DFT results

| formula | space group | case | theory | remark | result | expt. |
|---|---|---|---|---|---|---|
| beta-gallium selenide | P6_3/mmc | +2% strain applied along the [11-20] axis | HSE06+D3 | - | theoretical band gap 1.74 eV | unstrained GaSe (P63/mmc): band gap = 1.92 eV (powder, diffuse reflectance) |
| BaMg2Si2O7 | C2/c | (001)-plane biaxial strain: +4.5% | hybrid DFT (HSE06) | doubtful | lowest optical phonon at the zone centre (negative if imaginary) 44.92 cm⁻¹ | - |
| Mg3TeSe2 | Immm | (010)-plane biaxial strain: +2% | DFT (r2SCAN) | - | volume 23.0 Å³/atom | - |
| Zn2CrAl3O8 | R-3m | - | DFT (PBEsol) | - | net moment 0.21 μB/atom | - |
| boron phosphide | P6_3/mmc | (0001)-plane biaxial strain: -0.75% | B1WC | - | theoretical smallest direct gap 1.434 eV | BP (F-43m): smallest direct gap = 4.25 eV (film, photo- and electroreflectance) |
| Ni2MoTe6 | C2/m | - | r2SCAN+rVV10 | not the ground state; doubtful: the cells may differ in a second way, such as a distortion that only some of them made, so their differences needn't come from the stated change | net moment 0.29 μB/atom | - |
| La2Pd4As3Sb | P-4m2 | - | DFT (PBEsol) | without LO-TO splitting | top optical phonon 238 cm-1 | - |
| Mg3Y3Au2Cu | P-62m | - | PET-OMat-S (machine-learned potential) | - | volume 22.4 Å³/atom | - |
| zirconium germanate | P4/nbm | (001)-plane biaxial strain: +1% | DFT (r2SCAN) | - | volume 10.5 Å³/atom | unstrained ZrGeO4 (I41/a): volume = 10.41 Å³/atom (diffraction) |
| C16H4I4Sb4 | P-1 | at 1.5 GPa | r2SCAN+D3(BJ) | - | density of states within about 0.4 eV of the Fermi level 0.057 states/eV per atom | - |
| Ti5In | Cmmm | - | MACE-MPA-0 (machine-learned potential) | - | energy of formation -0.09 eV/atom | - |
| Cd3HgTe4 | Pmm2 | - | mTASK | - | hole mass (harmonic mean over directions) 0.206 m_e | - |
| wurtz-kesterite Ag2ZnSiS4 | - | at 3 gigapascals | r2SCANh | - | theoretical band gap 3.04 eV | Ag2ZnSiS4 (Pc) at ambient pressure: optical gap = 3.28 eV |
| PbBi2S4 | R-3m | - | rev-vdW-DF2 | - | bulk modulus 38 GPa | PbBi2S4 (galenobismutite, Pnma): bulk modulus = 43.9 GPa (single crystal, single-crystal X-ray diffraction) |
| spinel nickel germanate | - | - | mBEEF | - | net moment 0.57 μB/atom | - |
| TiGe2O6 | P-31m | on the lattice of ZrGe2O6 | DFT (PBEsol) | - | bulk modulus 157 GPa | - |